First-principles data

DFT (r2SCAN) gives the titanium niobium oxide TiNb3O8 [Immm] (under biaxial strain of -1% in the (001) plane) a lattice parameter a of 5.881 Å, a b-axis lattice constant of 6.661 Å, a cell length c of 6.906 Å, a ρ of 5.581 g/cm^3, an average nearest-neighbour interatomic distance of 1.966 Å and a shortest bond length from Ti to its first coordination sphere of 1.929 Å. DFT-PBEsol gives LaYTaNbO8 [P2] (under biaxial strain of +0.75% in the (001) plane) a calculated E_g (direct) of 3.717 eV. DFT-PBE predicts that WMoSe2Te2 [P3m1] (shear strain of +4.5% between the [11-20] and [0001] directions) has a calculated E_g (direct) of 1.194 eV. DFT-PBE gives PrCuO2 [R-3m] (+2% uniaxial strain along [1-100]) a cell length c of 17.05 Å, a ρ of 5.610 g/cm^3, an average nearest-neighbour interatomic distance of 1.964 Å, a shortest bond length from O to its first coordination sphere of 1.822 Å, a maximum distance from O to its first-shell neighbors of 1.822 Å and an average strain perpendicular to the loading direction of -0.571 %. As measured, unstrained PrCuO2 (delafossite, R-3m) has a = 3.752, c = 17.086 Å. DFT (r2SCAN) predicts that AlB2-type CaGa2 has a formation energy of -0.58 eV/atom. Measurements on CaGa2 (P63/mmc) find a formation enthalpy of -116 kJ/mol (give or take 0.05, at 298 K, by liquid-gallium solution calorimetry). TPSS gives AuSbAsCl [R3m] a density of states N(E) averaged over approximately E_F ± 0.2 eV of 0.649 states/eV per atom and a Fermi velocity averaged over the Fermi surface of 4.929 10⁵ m/s. DFT-PBE predicts that the indium gallium aluminum oxide InGa2AlO6 [R3] (under biaxial strain of +0.5% in the (0001) plane) has a lattice strain Δd/d_0 of the (0001) planes of -0.355 %. GLLB-SC gives the copper gallium iodide CuGaI4 [I-4] (under biaxial strain of +0.75% in the (001) plane) a hole effective mass (harmonic mean over directions) of 0.682 m_0. rev-vdW-DF2 predicts that GeSb2S4 [I-4m2] has a relative energy vs. the R3m polymorph of 54.45 meV atom⁻¹. PBEsol+D3 predicts that Si2GeO6 [C222] (uniaxial strain ε = -2% along [100]) has a ΔE vs. the undeformed cell of 1.804 meV atom⁻¹ and a longitudinal stress in uniaxial tension (+) or compression (−) of -1.920 GPa. GW (G0W0 from PBE) gives GeSi3 [P-4m2] (+1% biaxial strain in the (100) plane) a calculated E_g (direct) of 1.047 eV. PET-OMAD-S (machine-learned potential) gives the cadmium zinc oxide CdZnO2 [P3m1] (remark: without LO-TO splitting) a highest-frequency Γ mode without LO–TO splitting of 532 1/cm. DFT-PBEsol predicts that Hf2N2O [C2/c] has a formation energy of -2.33 eV/atom. DFT-PBEsol gives Li4Rh2HgPb intermetallic [R3m] a density of states N(E) averaged over approximately E_F ± 0.2 eV of 0.354 states/eV per atom. GW (G0W0 from LDA) gives wurtzite ZnO [P63mc] (+0.5% uniaxial strain along [0001]) a calculated electronic band gap of 2.18 eV. When unstrained ZnO (P63mc) is measured, the band gap is 3.2 eV (bulk). DFT-PBEsol gives the zinc iron oxide ZnFeO2 [P4/mmm] (fixed CdFeO2 cell) a magnetic moment of 0.82 μ_B/atom.